| compound | space group | system | expt. | theory | remark | calculated bandgap [eV] |
|---|---|---|---|---|---|---|
| rock-salt HgS | Fm-3m | at 8 GPa | HgS (cinnabar (alpha), P3121) at ambient pressure: band gap 2.1 eV (direct) | GGA-PBE | - | 0.00 |
| InB5P6 | Amm2 | - | - | r²SCAN+D3(BJ)+SOC | - | 0.00 |
| NbTa | Cmmm | on the lattice of NbMo | - | GGA-PBE | - | 0.00 |
| Mo2NbSe8W | P-6m2 | - | - | r²SCAN+rVV10 | - | 0.00 |
| H2Mg4O5 | P-3m1 | +1.5% uniaxial deformation along [1-100] | - | DFT-LDA | - | 4.11 |
| Pb2HfTiO6 | Fm-3m | - | - | HSE03 | - | 3.41 |
| N4Nb2TaZr | P-6m2 | +3% uniaxial deformation along [0001] | - | WC | - | 0.00 |
| ordered CdS0.25Se0.5Te0.25 | P3m1 | +1.5% equibiaxial strain in (0001) | - | r2SCAN meta-GGA | - | 0.54 |
| Ni4AuCuSn2 | R-3m | +3% biaxial strain in the (0001) plane | - | PW91 | - | 0.00 |
| La2TaNbO8 | C2 | -2.25% biaxial strain in the (100) plane, other dimensions held | - | HSE06@PBE | - | 5.76 |
| NbO5Ta | Pm | - | - | GGA-PBEsol | - | 1.84 |
| β-NaS | - | +3% equibiaxial strain in (11-20) | - | GW (G0W0 from PBEsol) | - | 2.67 |
| cubic HfO3Pb | Pm-3m | - | HfO3Pb (perovskite, Pbam): band gap 3.4 eV (optical measurement) | HSE06 hybrid DFT | - | 3.53 |
| ordered SnS0.4Se0.4Te0.2 | R-3m | with the lattice vectors of Ge5S2Se2Te | - | PW91 | - | 0.00 |
| CuLuS2 | P3m1 | - | - | HSEsol | - | 2.26 |
| AlAsB2P2 | P3m1 | -1.2% uniaxial deformation along [0001] | - | PBE+D3 | - | 0.68 |
| Br4CuGa | - | two-dimensional crystal, in-plane εxx = εyy = +4% | - | HSE06 hybrid DFT | - | 1.84 |
| GeSi5 | Cm | +1.2% equibiaxial strain in (001) | - | mBJ | - | 1.03 |
| ordered Sn0.25Si0.75Se2 | Pmmm | - | - | GGA-PBEsol | - | 0.00 |
| cubic perovskite AlLaO3 | - | - | AlLaO3 (R-3c): band gap 5.6 eV (single crystal, optical measurement) | GW (G0W0 from PBE) | - | 4.65 |
| brookite O2Ti | - | +3% equibiaxial strain in (100) | unstrained O2Ti (brookite, Pbca): band gap 3.2 eV (direct) | HSE06 hybrid DFT | - | 4.00 |
| SnSi3C4 | P3m1 | - | - | revTPSS | - | 0.80 |
| ordered Sn0.1Ge0.7Si0.2 | R3m | - | - | r2SCAN meta-GGA | doubtful: so small a gap may close between the k-points | 0.04 |
| Li2BiNbO6 | R3 | +1% uniaxial strain along [0001] | - | HSE06@PBE | - | 3.03 |